First-principles data

- ordered Sn0.125Si0.875C (P3m1), -1.2% biaxial strain in the (0001) plane: r2SCAN meta-GGA calculated energy band gap 1.0 eV
- Mg2Pb (dimagnesium plumbide) (Fm-3m), -1.5% uniaxial strain along [001]: DFT (PBEsol) V/N 26 Å³/atom; vs lab value: unstrained Mg2Pb (Fm-3m): volume 26.38 Å³/atom (293 K, diffraction)
- ordered Ge0.5Si0.5P (Cm), +3% biaxial strain in the (010) plane: WC DOS near EF (about ±0.2 eV) 0.204 states/eV per atom, Fermi velocity averaged over the Fermi surface 12.41 10⁵ m/s
- CaCu5-type LaCo5 (P6/mmm): rev-vdW-DF2 calculated energy band gap 0.0 eV
- 3C-carborundum: r2SCAN meta-GGA (remark: without LO-TO splitting) highest phonon wavenumber at q = 0 (without LO–TO splitting) 795 cm^-1; vs lab value: highest zone-centre phonon 797.5 cm⁻¹ (3C (zinc blende), 292 K, FTIR reflectance)
- Pb2Zr2P3Cl3 (P-6m2): DFT (PBE) ρ 5.728 g/cm^3, ⟨dNN⟩ 2.703 Å, length of lattice vector a 6.274 Å, c 6.771 Å, ⟨dNN⟩ (Zr site, 7-fold coordination) 2.689 Å
- CSi3 (P3m1), at 1.5 GPa: r2SCAN+rVV10 DOS near EF (about ±0.4 eV) 0.153 states/eV per atom
- ordered W0.5Mo0.5O3 (Imma), +1.5% uniaxial strain along [010]: DFT (PBEsol) V/N 14 Å³/atom
- ordered Mg0.5Zn0.5Te (R3m): DFT (PBEsol) V/N 31 Å³/atom
- ZnSnO2 (P4mm): DFT-LDA harmonic mean of the directional hole effective masses 1.095 m0
- NaMnBi (P4/nmm), +0.75% biaxial strain in the (110) plane: TASK me* 1.32 m0
- CaNiPI (R3m): DFT (PBE) net spin moment 0.1 μB per atom